First-principles data

Formula; Space group; Functional; Volume [Å^3/atom]; experiment
LaY2Ni4In2; C2/m; r²SCAN; 20.1; -
Cs2SiSe4; No. 12; r2SCAN+rVV10; 34.9; volume 35.12 Å³/atom (298 K, diffraction)